First-principles data

- Zn2H3(BF4) [Pmn21]: HSE06+D3 calculated minimum vertical gap between the valence and conduction bands 5.65 eV, mass density 2.97 g cm⁻³, energy relative to the most stable decomposition products 50 meV/atom
- PaNd₃N₄ [Pm-3m, cubic]: r²SCAN+rVV10 volume 16.3 Å³/atom
- SnSbTe₂ [R-3m, rhombohedral]: r²SCAN, for the best-conducting or the mean polarisation lowest plasmon energy (best-conducting or mean polarization) 15.88 eV
- K4Si3B3O12Cl [P-43n]: r²SCAN+rVV10 low-frequency dielectric constant 4.9
- CoMnAs₂ [P-3m1, trigonal]: r2SCAN root-mean-square band velocity at E_F 6.62 10⁵ m/s
- NaIn2Cl3 [Cmmm]: r²SCAN+rVV10 effective hole mass m_h* along the direction of largest mass 0.34 mₑ, splitting between the top two valence bands at the VBM 1.96 eV, minimum interband spacing to the next-higher band over near-edge electron states 1.33 eV, minimum VB1–VB2 splitting over states near the VBM 1.86 eV
- Y₅Ge₃ [P6₃/mcm, hexagonal]: PBEsol formation enthalpy -0.89 eV/atom; vs experiment: formation enthalpy = -719 kJ/mol (give or take 0.052, at 298 K)
- BeHfSi [P6₃/mmc, hexagonal]: r2SCAN line resistivity at 8 nm linewidth and 300 K (square cross-section, r2SCAN) 56.9 uOhm cm